Computed values

## MgZnFe4O8 [R3m]
r²SCAN results
volume: 10.5 Å³/atom

## CuGaBr4 [P-42c]
r²SCAN+rVV10 results
theoretical bandgap energy: 2.00 eV

## NaFeO2 (sodium ferrite) [Pna2_1], transition: Néel
r²SCAN+rVV10 fit to orders, mean field results
Néel temperature in the mean-field approximation from a fit to the energies of magnetic configurations: 1687 K

## V2O5 (vanadia) [Pnma]
r²SCAN+rVV10 results
volume: 12.1 Å³/atom
experimental value: V2O5 (Pmmn): volume = 12.80 Å³/atom (292 K, diffraction)

## PdS2 (palladium disulfide) [P-1], spin-unpolarized
HSE06+D3 results
theoretical bandgap energy: 1.53 eV
experimental value: PdS2 (Pbca): band gap = 0.7 eV

## Tl2SrTe2 [R-3m]
r²SCAN+rVV10 results
theoretical density: 6.93 g/cm³
atomization energy per atom: 3.33 eV atom⁻¹

## NaF2(BF4) [P-1]
r²SCAN results
shear modulus μ: 4.7 GPa
Young's modulus E: 13 GPa

## TlMnO(OH)3 [C2]
r²SCAN+rVV10 results
highest magnetic moment on any atom: 2.31 Bohr magnetons
μ_0M_s: 0.00 T
energy gain of the FM state over the most stable alternative spin configuration: -112 meV per magnetic atom

## CsHgBr3 [Pm-3m]
r²SCAN+rVV10 results
bulk modulus B: 31 GPa

## cubic perovskite KUO3
HSE results
theoretical bandgap energy: 3.76 eV

## Sr3LaN6 [R3c]
r²SCAN results
remark: the magnetic order is undecided
highest magnetic moment on any atom: 0.25 Bohr magnetons
μ_0M_s: 0.23 T
magnitude of the spin polarisation of the Fermi-level density of states: 94 %
energy gain of the FM state over the most stable alternative spin configuration: 1 meV per magnetic atom

## CuSnF6 [P-1]
HSE results
theoretical E_g^dir: 4.57 eV

## Cs2CdI4 (caesium tetraiodocadmate) [I-42m]
r²SCAN+rVV10 results
signed distance to the hull of all other phases (positive above): 32 meV/atom

## M'-europium tantalate
r²SCAN results
ΔE_f: -3.25 eV atom⁻¹

## PbNbS3 [Pc], species: Li
r²SCAN results
negative of the reaction energy with solid lithium: 2.50 eV per Li atom
first-step mass gain due to Li uptake: 0.9 %

## oxyvanite (trivanadium pentoxide)
r²SCAN+U results
net magnetization: 0.00 μ_B/atom

## Lu2Mo3O12 (lutetium molybdate) [C2/c]
r²SCAN results
optical dielectric constant calculated with r2SCAN: 4.26

## YPt2Si2 [P4/nmm]
GGA-PBE results
ΔE_f: -1.09 eV atom⁻¹

## NaBF4 (sodium fluoborate) [Pmn2_1]
r²SCAN results
shear modulus μ: 12 GPa
Young's modulus E: 30 GPa

## Fe3Pt [P4/mmm]
r²SCAN results
net magnetization: 2.32 μ_B/atom
experimental value: Fe0.75Pt0.25 (Pm-3m): saturation moment per atom = 2.15 μB

## RhOF [Pmmn]
r²SCAN+D4 results
volume: 11.5 Å³/atom

## CsTlAg2Te2 [P-3m1]
r²SCAN+rVV10 results
theoretical bandgap energy: 0.73 eV

## orthorhombic samarium monoaluminate, spin-unpolarized
GGA-PBE results
bulk modulus B: 179 GPa
experimental value: SmAlO3 (perovskite, Pnma): bulk modulus = 198 GPa (isotropic aggregate)

## Ir2HfGe [P6_3/mmc]
GGA-PBE results
ΔE_f: -0.66 eV atom⁻¹